DFT results

PET-OMAD-S (machine-learned potential) run on MgWN2 [P63/mmc] finished: mean atomic volume = 10 A^3/atom
HSE run on BaYLiSe3 [P21/m] finished: mean atomic volume = 28 A^3/atom
PET-MAD-S 1.6 (machine-learned potential) run on rubidium tetrabromoaurate [P21/c] finished: mean atomic volume = 34 A^3/atom [measured: volume 33.87 Å³/atom (diffraction)]
HSE06+D3 run on InSiS3 [C2/m] (remark: doubtful: it relaxed to a cell whose proportions differ from the given one's by over 8%) finished: mean atomic volume = 23 A^3/atom
GGA-PBEsol run on LaPdNiGe2 [P4/nmm] finished: mean atomic volume = 18 A^3/atom
r²SCAN run on HfPd2Cu [I4/mmm] finished: mean atomic volume = 15 A^3/atom
r²SCAN run on KBaSb [P63/mmc] finished: mean atomic volume = 39 A^3/atom
GGA-PBEsol run on Ca3Mg2NbO6 [C2] finished: mean atomic volume = 12 A^3/atom
PET-MAD-S 1.6 (machine-learned potential) run on MgLaAgIn [F-43m] finished: mean atomic volume = 25 A^3/atom
GGA-PBEsol run on NiGaSnSiO6 [R3] finished: mean atomic volume = 10 A^3/atom
GGA-PBEsol run on La6Hf2Sc [Immm] finished: mean atomic volume = 29 A^3/atom
HSE run on SrCuGe3 [Fmm2] finished: mean atomic volume = 20 A^3/atom
GGA-PBEsol run on palmierite-type strontium orthovanadate finished: mean atomic volume = 14 A^3/atom [measured: volume 14.10 Å³/atom (diffraction)]
GGA-PBEsol run on KV2Br6 [P-31m] finished: mean atomic volume = 30 A^3/atom
r²SCAN run on tritin tetroxide [Pbam] finished: mean atomic volume = 16 A^3/atom
r²SCAN run on rhodium aluminide [P213] finished: mean atomic volume = 14 A^3/atom
r²SCAN run on MoRh2Ni [Amm2] finished: mean atomic volume = 13 A^3/atom
PET-MAD-S 1.6 (machine-learned potential) run on Ba2SnSb2 [C2/m] finished: mean atomic volume = 36 A^3/atom
r2SCAN+rVV10 run on Ti2Si [P63/mmc] finished: mean atomic volume = 15 A^3/atom
r2SCAN+D4 run on Ga2Si2O7 [C2/m] finished: mean atomic volume = 10 A^3/atom
HSE run on CsCl2 [I4/mmm] finished: mean atomic volume = 43 A^3/atom
PET-OMAD-S+D3(BJ) (machine-learned potential) run on CuGa2AsTe2 [F222] finished: mean atomic volume = 25 A^3/atom
HSE run on Ag2ZnSnS4 [I-42m] finished: mean atomic volume = 23 A^3/atom
r²SCAN run on KZrSe2F [P21/m] finished: mean atomic volume = 25 A^3/atom